DFT results

[SevenNet-l3i5 (machine-learned potential)] LaMg2 [No. 227] (remark: without LO-TO splitting): top optical phonon = 297 cm⁻¹
[PBEsol] BGaIn2P4 [No. 25]: highest zone-centre vibration of the computed cell = 619.9 cm⁻¹
[PBEsol] S5SeZn6 [No. 157]: energy of formation = -0.8 eV per atom
[MACE-MPA-0 (machine-learned potential)] InPd [No. 194]: energy of formation = -0.4 eV per atom [experimental value: InPd (Pm-3m): formation enthalpy -122.8 kJ/mol, or -0.6364 eV/atom (powder, 320 K, liquid-tin solution calorimetry)]
[r2SCAN] FrI4Na3 [No. 65]: mean electron mass = 0.32 electron masses
[GAM] CoSiTa [No. 216]: volume = 14 Å³ per atom
[HSE06] B2F10Li3Na [No. 12], +0.5% (001) biaxial strain: calculated band gap = 9.5 eV
[PBEsol] GeNSc2 [No. 194]: resistivity at 300 K = 24 μΩ cm